First-principles data

In2B5Sb7 (No. 160) by r2SCAN meta-GGA => mean atomic volume 22.1 Å3/atom
ZrTiSnTe6 (No. 156) by DFT-LDA => mean atomic volume 28.4 Å3/atom
MnZn12 (Im-3) by DFT (PBEsol) => mean atomic volume 14.3 Å3/atom
Al5N4P (No. 119) by PET-OMat-S (machine-learned potential) => mean atomic volume 12.2 Å3/atom
trilithium antimonide (No. 71) by DFT-LDA => mean atomic volume 16.4 Å3/atom [expt.: Li3Sb (Fm-3m): volume = 17.75 Å³/atom (diffraction)]
NbRh2Cu (No. 123) by PET-OMat-S (machine-learned potential) => mean atomic volume 14.4 Å3/atom
GeSi2C3 (No. 8), +1% (001) biaxial strain by r2SCAN meta-GGA => mean atomic volume 11.5 Å3/atom
HfCu2 (P6/mmm), +1.5% biaxial strain in the (0001) plane by r2SCAN+SOC => mean atomic volume 15.0 Å3/atom
MgHfPd (P4/nmm) by BEEF-vdW => mean atomic volume 18.9 Å3/atom
Ge2O3 (No. 148) by DFT-LDA => mean atomic volume 12.8 Å3/atom
ordered MgTe0.5S0.5 (No. 115) by vdW-DF3-opt2 => mean atomic volume 27.8 Å3/atom
ordered Si0.25Ge0.75 (No. 160), +3% (0001) biaxial strain by rev-vdW-DF2 => mean atomic volume 24.2 Å3/atom
BeSe (P4/nmm), -1% uniaxial strain along [100] by GFN1-xTB (tight binding) => mean atomic volume 19.2 Å3/atom
Ta2Co3Cu (No. 166) by HSE06 hybrid DFT => mean atomic volume 12.6 Å3/atom
Hf4N3O (Cmmm) by r2SCAN+SOC => mean atomic volume 11.6 Å3/atom
1T-niobium(IV) telluride (No. 164) by r2SCAN+D3(BJ) => mean atomic volume 26.9 Å3/atom [expt.: NbTe2 (C2/m): volume = 26.20 Å³/atom (diffraction)]